First-principles data

- Al1 B1 Ga2 P4 (Amm2), -1.5% uniaxial strain parallel to [010]: r2SCAN+D4 (remark: without LO-TO splitting) highest Γ-point phonon frequency 631 cm⁻¹
- NaAlSe2 (R3m): PBEsol (remark: without LO-TO splitting) highest Γ-point phonon frequency 378 cm⁻¹
- H1 I1 O1 Sr1 (P63mc), (0001) in-plane biaxial strain of -3%: r2SCAN+D4 (remark: without LO-TO splitting) highest Γ-point phonon frequency 3709 cm⁻¹
- hafnium tungsten nitride Hf2WN3 (Immm), in the unit cell of Hf2CrN3: PET-OMat-S (machine-learned potential) (remark: without LO-TO splitting) highest Γ-point phonon frequency 556 cm⁻¹
- cuprite dicopper oxide, (111) in-plane biaxial strain of +3%: r2SCAN (remark: without LO-TO splitting) highest Γ-point phonon frequency 643 cm⁻¹ [experiment: unstrained Cu2O (cuprite, Pn-3m): highest zone-centre phonon 605 cm⁻¹ (single crystal, infrared reflectance with Kramers-Kronig transformation)]
- Rh3CuNi4 intermetallic (P4/mmm): MACE-MPA-0 (machine-learned potential) (remark: without LO-TO splitting) highest Γ-point phonon frequency 232 cm⁻¹
- titanium zirconium tantalum silicide TiZrTa2Si2 (I4mm): PBEsol (remark: without LO-TO splitting) highest Γ-point phonon frequency 395 cm⁻¹
- HfTa2WO10 (P4mm): r2SCAN (remark: without LO-TO splitting) highest Γ-point phonon frequency 1032 cm⁻¹
- indium gallium arsenide InGa3As4 (Pmm2), (010) in-plane biaxial strain of +0.5%: r2SCAN (remark: without LO-TO splitting) highest Γ-point phonon frequency 262 cm⁻¹
- S1 Se1 Si1 (I212121): r2SCAN (remark: without LO-TO splitting) highest Γ-point phonon frequency 531 cm⁻¹
- Cl2 Se1 Zn2 (P-3m1), in the unit cell of Zn2SCl2: LDA (remark: without LO-TO splitting) highest Γ-point phonon frequency 287 cm⁻¹
- AuCuZnAl intermetallic (F-43m): PET-OMat-S (machine-learned potential) (remark: without LO-TO splitting) highest Γ-point phonon frequency 219 cm⁻¹